Computed values

crystal, space group, system, lab value, functional, result
C5H5Br5, "P21/c, monoclinic", 2 GPa, "C5H5Br5 (P21/c): a = 10.635, b = 8.46, c = 11.203 Å (single crystal, 150 K, single-crystal X-ray diffraction, on the paper's own axes)", r2SCAN+D3(BJ), unit cell dimension a 10.18 angstrom; lattice parameter b 8.091 angstrom; c-axis length 10.78 angstrom; density 3.534 g/cm^3; mean distance to the closest neighbouring atom 1.375 angstrom; shortest center-to-vertex distance in the C coordination polyhedron 1.083 angstrom
ordered Ga0.5Al0.5P0.5As0.5, "Pmm2, orthorhombic", ε_biax = -3% in the (001) plane, -, PBEsol, unit cell dimension a 3.814 angstrom; lattice parameter b 3.817 angstrom; c-axis length 5.716 angstrom; density 4.043 g/cm^3; mean distance to the closest neighbouring atom 2.367 angstrom; shortest center-to-vertex distance in the As coordination polyhedron 2.411 angstrom
K2V2Al2O7, "Cm, monoclinic", -, -, PBE+U, unit cell dimension a 9.749 angstrom; lattice parameter b 6.097 angstrom; c-axis length 9.188 angstrom; angle between the a and c axes of the conventional cell 116.0 °
Hf2NbSnS8, "P2/m, monoclinic", +2% axial strain in the [001] direction, -, r2SCAN+D3(BJ), unit cell dimension a 5.835 angstrom; lattice parameter b 3.549 angstrom; c-axis length 12.78 angstrom; density 5.178 g/cm^3; mean distance to the closest neighbouring atom 2.509 angstrom; shortest center-to-vertex distance in the Nb coordination polyhedron 2.486 angstrom
Hg2Cd2S3Te, P4mm, -, -, r2SCAN, unit cell dimension a 3.836 angstrom; c-axis length 13.09 angstrom; density 7.326 g/cm^3; mean distance to the closest neighbouring atom 2.634 angstrom
Na2SiSe3, "Cmc21, orthorhombic", ε_biax = +0.5% in the (001) plane, -, HSE06, unit cell dimension a 13.65 angstrom; lattice parameter b 8.134 angstrom; c-axis length 6.064 angstrom; density 3.067 g/cm^3; mean distance to the closest neighbouring atom 2.480 angstrom; shortest center-to-vertex distance in the Na coordination polyhedron 2.940 angstrom
ZrTaSe2Te2, "P-3m1, trigonal", 2 GPa, -, r2SCAN+D3(BJ), unit cell dimension a 3.695 angstrom; c-axis length 12.60 angstrom; density 7.638 g/cm^3; mean distance to the closest neighbouring atom 2.726 angstrom; shortest center-to-vertex distance in the Ta coordination polyhedron 2.781 angstrom; largest Ta–ligand distance in the first coordination shell 2.781 angstrom
ordered Mg0.2Hg0.4Zn0.4Te, "Imm2, orthorhombic", -, -, HSE06, unit cell dimension a 4.496 angstrom; lattice parameter b 4.502 angstrom; c-axis length 32.00 angstrom; density 6.123 g/cm^3; mean distance to the closest neighbouring atom 2.746 angstrom
NbW8, "I4/mmm, tetragonal", ε_biax = -3% in the (001) plane, -, r2SCAN, unit cell dimension a 9.270 angstrom; c-axis length 3.262 angstrom; density 18.52 g/cm^3; mean distance to the closest neighbouring atom 2.711 angstrom; shortest center-to-vertex distance in the W coordination polyhedron 2.696 angstrom; largest W–ligand distance in the first coordination shell 2.742 angstrom
Co5PdNi2, "R3m, rhombohedral", -, -, PBEsol, unit cell dimension a 2.509 angstrom; c-axis length 48.64 angstrom; density 9.737 g/cm^3; mean distance to the closest neighbouring atom 2.449 angstrom; shortest center-to-vertex distance in the Co coordination polyhedron 2.424 angstrom; largest Co–ligand distance in the first coordination shell 2.632 angstrom
Ag4Al3, "I4mm, tetragonal", -, -, r2SCAN, unit cell dimension a 2.857 angstrom; c-axis length 28.49 angstrom; density 7.318 g/cm^3; mean distance to the closest neighbouring atom 2.819 angstrom; shortest center-to-vertex distance in the Ag coordination polyhedron 2.789 angstrom; largest Ag–ligand distance in the first coordination shell 2.952 angstrom
C2MgN2Se2, "P21/c, monoclinic", 1.5 GPa, -, HSE06+D3, unit cell dimension a 5.447 angstrom; lattice parameter b 3.783 angstrom; c-axis length 12.39 angstrom; density 3.049 g/cm^3; mean distance to the closest neighbouring atom 1.470 angstrom; shortest center-to-vertex distance in the C coordination polyhedron 1.163 angstrom
ordered AlP0.2Sb0.8, "I-4, tetragonal", -, -, HSE06, unit cell dimension a 9.516 angstrom; c-axis length 6.024 angstrom; density 3.975 g/cm^3; mean distance to the closest neighbouring atom 2.528 angstrom; shortest center-to-vertex distance in the P coordination polyhedron 2.402 angstrom; largest P–ligand distance in the first coordination shell 2.402 angstrom
ZrTiIr4Cu2, P4/mmm, -, -, r2SCAN, unit cell dimension a 3.968 angstrom; c-axis length 14.65 angstrom; density 14.90 g/cm^3; mean distance to the closest neighbouring atom 2.680 angstrom; shortest center-to-vertex distance in the Cu coordination polyhedron 2.644 angstrom; largest Cu–ligand distance in the first coordination shell 2.806 angstrom
Hf3PbO, Cmcm, -3% biaxial strain in the (010) plane, -, r2SCAN, unit cell dimension a 3.165 angstrom; lattice parameter b 12.05 angstrom; c-axis length 9.249 angstrom; density 14.29 g/cm^3; mean distance to the closest neighbouring atom 2.386 angstrom; shortest center-to-vertex distance in the Hf coordination polyhedron 2.211 angstrom
lonsdaleite Ge, -, ε_biax = +3% in the (11-20) plane, "Ge (P63/mmc): a = 3.986, c = 6.577 Å (nanostructure, synchrotron X-ray diffraction); unstrained Ge (diamond, Fd-3m): density = 5.3 g/cm³ (300 K)", r2SCAN, unit cell dimension a 4.077 angstrom; c-axis length 6.803 angstrom; density 5.028 g/cm^3; mean distance to the closest neighbouring atom 2.478 angstrom; shortest center-to-vertex distance in the Ge coordination polyhedron 2.478 angstrom; largest Ge–ligand distance in the first coordination shell 2.532 angstrom
CrMn3S6, R-3, -, -, PBEsol, unit cell dimension a 5.689 angstrom; c-axis length 15.99 angstrom; density 4.548 g/cm^3; mean distance to the closest neighbouring atom 2.293 angstrom
NaScAg2Cl6, R3, at 6 GPa, -, PBEsol, unit cell dimension a 6.503 angstrom; c-axis length 16.73 angstrom; density 4.035 g/cm^3; mean distance to the closest neighbouring atom 2.459 angstrom
GeSi5, "P-3m1, trigonal", +1% axial strain in the [0001] direction, -, r2SCAN, unit cell dimension a 3.868 angstrom; c-axis length 19.14 angstrom; density 2.854 g/cm^3; mean distance to the closest neighbouring atom 2.374 angstrom; shortest center-to-vertex distance in the Si coordination polyhedron 2.367 angstrom; largest Si–ligand distance in the first coordination shell 2.411 angstrom
Li2MgGeTe4, "I-4, tetragonal", -, -, PBEsol, unit cell dimension a 6.413 angstrom; c-axis length 11.95 angstrom; density 4.197 g/cm^3; mean distance to the closest neighbouring atom 2.658 angstrom
tetragonal Cr2B, -, -, "a = 5.18, c = 4.31 Å (Fe2B type), density = 6.53 g/cm³ (tetragonal)", r2SCAN, unit cell dimension a 5.109 angstrom; c-axis length 4.245 angstrom; density 6.883 g/cm^3; mean distance to the closest neighbouring atom 2.161 angstrom; shortest center-to-vertex distance in the B coordination polyhedron 2.122 angstrom; largest B–ligand distance in the first coordination shell 2.181 angstrom
Ag2HgSiSe3Te, "Cm, monoclinic", ε_biax = -0.75% in the (010) plane, -, HSE06, unit cell dimension a 8.437 angstrom; lattice parameter b 8.438 angstrom; c-axis length 7.364 angstrom; density 6.187 g/cm^3; mean distance to the closest neighbouring atom 2.455 angstrom; shortest center-to-vertex distance in the Se coordination polyhedron 2.282 angstrom
PbGe2SSe2, "Imm2, orthorhombic", 4 GPa, -, r2SCAN, unit cell dimension a 3.912 angstrom; lattice parameter b 5.659 angstrom; c-axis length 12.38 angstrom; density 6.575 g/cm^3; mean distance to the closest neighbouring atom 2.663 angstrom; shortest center-to-vertex distance in the S coordination polyhedron 2.755 angstrom
BeO, "P42/mnm, tetragonal", ε_biax = +1% in the (001) plane, "unstrained BeO (P42/mnm): a = 4.75, c = 2.47 Å (diffraction); unstrained BeO (rutile, P42/mnm): density = 2.69 g/cm³ (high-temperature form, above about 2050 C)", PBEsol, unit cell dimension a 4.660 angstrom; c-axis length 2.678 angstrom; density 2.857 g/cm^3; mean distance to the closest neighbouring atom 1.622 angstrom; shortest center-to-vertex distance in the Be coordination polyhedron 1.622 angstrom; largest Be–ligand distance in the first coordination shell 1.683 angstrom